compound & space group & case & theory & remark & result & experiment \\
\hline
tausonite (SrTiO3) & - & - & PBEsol & - & shear modulus (Hill average) 123.4 GPa; Young's modulus (Hill average) 304.9 GPa; elastic constant C11 362.6 GPa; elastic constant C12 106.7 GPa; elastic constant C44 120.5 GPa & shear modulus 117 GPa (perovskite, isotropic aggregate value), Young's modulus 285 GPa, C11 315 GPa (cubic perovskite, single crystal, 300 K, resonant ultrasound spectroscopy), C12 104 GPa (cubic perovskite, resonant ultrasound spectroscopy), C44 120.8 GPa (cubic perovskite, single crystal, 295 K, resonant ultrasound spectroscopy) \\
MoMnN & P2/c & - & r²SCAN & - & net magnetic moment 0.89 μB/atom & - \\
CdZn3Se2Te2 & Pm & -2.4% biaxial strain in the (001) plane & r²SCAN & doubtful & hole mass (harmonic mean over directions) 0.497 m_e & - \\
MoCrB4 & P6/mmm & +1.5% [1-100] uniaxial strain & PBE & - & net magnetic moment 0.00 μB/atom & - \\